First-principles data

1. double perovskite OsYbBa2O6: r²SCAN average volume per atom 14.4 Å^3/atom
2. RhNi6Fe3 (space group P21/m, #11): r²SCAN average volume per atom 11.3 Å^3/atom
3. YRh2PdGa4 (space group R-3m): r²SCAN average volume per atom 16.6 Å^3/atom
4. Fe4Hf2ScGe4 (space group Immm, #71): r²SCAN average volume per atom 15.5 Å^3/atom
5. Bi2Ca (space group I41/amd, #141): r²SCAN+rVV10 average volume per atom 30.6 Å^3/atom [measured: Bi2Ca (Cmcm): volume = 30.82 Å³/atom (diffraction)]
6. ZnBaAsH (space group P3m1, #156): r²SCAN average volume per atom 20.6 Å^3/atom
7. NbUCaO6 (space group P-31c, #163): r²SCAN+U average volume per atom 14.3 Å^3/atom
8. RbUO2(AsO4) (space group C2/c): r²SCAN average volume per atom 18.9 Å^3/atom
9. Hg2CsS2Cl (space group Pmmn, #59): r²SCAN+rVV10 average volume per atom 30.8 Å^3/atom
10. Zn3Pt2Sc2 (space group C2/m, #12): r²SCAN average volume per atom 16.9 Å^3/atom
11. Sn4InNi2Y4 (space group C2/m, #12): r²SCAN average volume per atom 23.1 Å^3/atom
12. V3W2O12 (space group Pbcn): r²SCAN+U average volume per atom 15.9 Å^3/atom